In experiments on PdCoO2 (R-3m), the band gap is 0 eV (a metal, no gap).
Task: estimate the LDA (VWN) result for delafossite PdCoO2 in R-3m.
Answer: theoretical energy band gap 0.0 eV

Task: estimate the BEEF-vdW result for a neutral Mo vacancy in Ta2MoN3 in P-6m2 (24-atom cell).
Answer: electronic DOS in a window of about ±0.4 eV centered on the Fermi energy 0.326 states/eV per atom